Computed values

formula	space group	system	method	remark	result	lab value
Hf3S4	Cmmm	(201) surface	r²SCAN	-	E_surf 0.44 J/m2	-
hauerite (MnS2)	Pa-3	-	r²SCAN	-	site magnetic moment (max.) 4.28 Bohr magnetons; magnetic polarization J 0.00 T; energy by which FM order is favored over the best competing order -115 meV per magnetic atom	ordered moment 5 μB (for Mn, 4.2 K)
Mg3FeO4 (magnesium iron oxide)	C2/m, monoclinic	-	PBEsol+DMFT at 600 K, paramagnetic	-	maximum root-mean-square z component of the instantaneous local moment in DMFT 3.88 Bohr magnetons; largest long-lived local moment along one axis in paramagnetic DMFT 3.86 Bohr magnetons; PM-phase electronic gap within DMFT 3.6 eV	-
CrFe3	Pm-3m	-	OFR2	-	site magnetic moment (max.) 1.83 Bohr magnetons; magnetic polarization J 0.66 T; absolute spin polarisation at the Fermi level 19 %	-
vanadium tetraphosphide	C2/c, monoclinic	-	r²SCAN	-	site magnetic moment (max.) 1.62 Bohr magnetons; magnetic polarization J 0.00 T; energy by which FM order is favored over the best competing order -145 meV per magnetic atom	-
Pd4S	P-421c	-	r²SCAN	-	net spin moment 0.00 μ_B/atom	-
SrCa2Sb2	P-3m1	-	r²SCAN	-	bulk modulus 33 GPa	-
silver tetrathiophosphate	I-42m, tetragonal	-	r²SCAN	-	density 4.62 g/cm³; decomposition energy ΔE_d (compound minus competing phases) 14 meV per atom; cohesive energy per atom 3.23 eV atom⁻¹	-
low-temperature Mn4Al11(10-2)	-	-	r²SCAN	-	workfunction 4.19 eV	-
PtCrO4 (platinum chromium oxide)	I4_1md, tetragonal	-	HSE06	the magnetic order is undecided	site magnetic moment (max.) 1.81 Bohr magnetons; magnetic polarization J 0.39 T; energy by which FM order is favored over the best competing order 8 meV per magnetic atom	-
LiLa4NiO8 (lithium lanthanum nickel oxide)	Cmmm, orthorhombic	-	r2SCAN+U	-	density 6.85 g/cm³; decomposition energy ΔE_d (compound minus competing phases) -37 meV per atom	-
Fe5Al4Si (iron aluminum silicide)	P4/mmm, tetragonal	-	revTPSS	-	formation enthalpy -0.38 eV atom⁻¹	-
dimolybdenum nitride	I4_1/amd, tetragonal	-	PBEsol	-	theoretical band gap 0.00 eV	Mo2N (phase not stated): band gap 0 eV (a metal, no gap)
Ti4NbTe8	C2/m	-	r2SCAN+rVV10	-	shear modulus μ 31 GPa; Young's modulus 77 GPa	-
Sr2OTe(110)	P4/nmm, tetragonal	-	r²SCAN	-	E_surf 0.39 J/m2	-
Sr2AuN (strontium gold nitride)	Cmcm, orthorhombic	-	r²SCAN	-	volume 23.5 Å³/atom	volume 23.61 Å³/atom (diffraction)
NbNi2Se3	P21/m	-	r²SCAN	-	bulk modulus 31 GPa	-
Cu9(PO4)8	P-1, triclinic	-	r2SCAN+U	-	volume 11.9 Å³/atom	-
post-spinel CaV2O4	-	-	PBEsol+DMFT at 600 K, paramagnetic	-	maximum root-mean-square z component of the instantaneous local moment in DMFT 2.14 Bohr magnetons; largest long-lived local moment along one axis in paramagnetic DMFT 1.94 Bohr magnetons; PM-phase electronic gap within DMFT 0.8 eV	optical gap 0.07 eV (calcium ferrite type, polycrystal, onset of interband conductivity, optical conductivity)
La2MoO5 (lanthanum molybdenum oxide)	P4/m, tetragonal	-	r2SCAN+U	-	net spin moment 0.00 μ_B/atom	-
Ba3Fe2O6 (barium iron oxide)	P2_1/c, monoclinic	-	r2SCAN+U	-	net spin moment 0.00 μ_B/atom	-
CaBe2P2 (calcium beryllium phosphide)	P-3m1, trigonal	-	r2SCAN's harmonic phonons	-	zero-point renormalization of the band gap at fixed lattice parameters (r2SCAN phonons) -92 meV; ΔE_g(300 K) at fixed lattice parameters with r2SCAN phonons -115 meV	-
Ag2AlBO4	I-4, tetragonal	-	r²SCAN	-	formation enthalpy -1.86 eV atom⁻¹	-
ScV3O9 (scandium vanadium oxide)	C2/c, monoclinic	-	r²SCAN	-	shear modulus μ 24 GPa; Young's modulus 58 GPa	-
La5V2O12	C2/m	-	HSE06	the magnetic order is undecided	net spin moment 0.00 μ_B/atom	-
K2Mg3H8 (potassium magnesium hydride)	Cmmm, orthorhombic	-	r2SCANh	-	theoretical band gap 4.09 eV	-
CaZrGeO5	P-1	-	HSE06	-	theoretical lowest direct bandgap 5.64 eV	-
BaPt2S3 (barium platinum sulfide)	P4_12_12, tetragonal	(103) surface plane	r²SCAN	-	E_surf 0.85 J/m2	-
chalcopyrite lithium indium selenide	-	-	r2SCAN+rVV10	-	volume 25.8 Å³/atom	-
LaCuO3 (lanthanum copper oxide)	R-3c, rhombohedral	-	r2SCAN+U	-	density 7.21 g/cm³; decomposition energy ΔE_d (compound minus competing phases) 14 meV per atom	-
ErCoIn5	P4/mmm	(113) surface, no spin	r²SCAN	-	workfunction 4.05 eV	-
ZnBe3Te4	P-43m	-	r²SCAN	-	net spin moment 0.00 μ_B/atom	-